Calculated properties

Compound; Symmetry; Functional; Average volume per atom [Å^3/atom]; measured
ilmenite-type ZnGeO3; R-3; DFT-r2SCAN; 9.9; -
Ruddlesden–Popper Sr4Cr3O10; -; DFT-r2SCAN; 11.8; -
triclinic Sr2Nb2O5; P-1; DFT-r2SCAN; 14.8; -
monoclinic La7B; P2/m; DFT-r2SCAN; 34.2; -
triclinic Rb3K4Mg8Ga8(NO)F48·H2O; P1; DFT-r2SCAN; 14.2; -
monoclinic BiRuF7; P2_1/c; r²SCAN+rVV10; 14.6; -
triclinic CaC2As2; P-1; r²SCAN+rVV10; 17.8; -
W2Mo6OsC9; P-62m; DFT-r2SCAN; 10.3; -
W3Fe7Si2; P3m1; DFT-r2SCAN; 12.4; -
monoclinic SrCeBiAuO6; P2/m; DFT-r2SCAN; 14.8; -
monoclinic CdOI2; Pc; r²SCAN+rVV10; 28.3; -
spherocobaltite (CoCO3); -; DFT-r2SCAN; 9.3; volume = 9.37 Å³/atom (diffraction)
hexagonal Co2GeAs; P-6m2; DFT-r2SCAN; 13.7; -
orthorhombic SrGaS3; Pbca; r²SCAN+rVV10; 23.1; -
NbPTe3Se; P-1; r²SCAN+rVV10; 28.8; -
orthorhombic Ni2TeS2; Pbcn; r²SCAN+rVV10; 16.2; -
Fe2Al2Si3; C2/m; DFT-r2SCAN; 13.6; -
orthorhombic SrAgAuGe; Imm2; DFT-r2SCAN; 22.0; -
Cs3TlI4; R-3m; DFT-r2SCAN; 54.8; -
monoclinic CuHfSnO5; P2_1/c; r²SCAN+rVV10; 11.2; -
La2BiS; R-3m; DFT-r2SCAN; 30.9; -
orthorhombic ZrNb2C2; Immm; DFT-r2SCAN; 14.2; -
orthorhombic Ti2WO7; Cmmm; r²SCAN+rVV10; 13.1; -
monoclinic In2NbO5; Cc; DFT-r2SCAN; 13.7; -
tetragonal ZrAl3; -; DFT-r2SCAN; 17.2; volume = 17.34 Å³/atom (diffraction)
dolomite (CaMg(CO3)2); -; DFT-r2SCAN; 10.6; volume = 10.72 Å³/atom (diffraction)
triclinic HoCoFeCl7; P-1; r²SCAN+U+rVV10; 22.2; -
tetragonal Mn4Rh2PdPt; I4/mmm; DFT-r2SCAN; 14.2; -
Mg3ScAlN4; C2/c; DFT-r2SCAN; 11.7; -
tetragonal YRuGaSb3; P4/nmm; r²SCAN+rVV10; 23.4; -
CuZrSbO5; R3m; r²SCAN+rVV10; 11.5; -
CoBe2Si; Fm-3m; DFT-r2SCAN; 9.1; -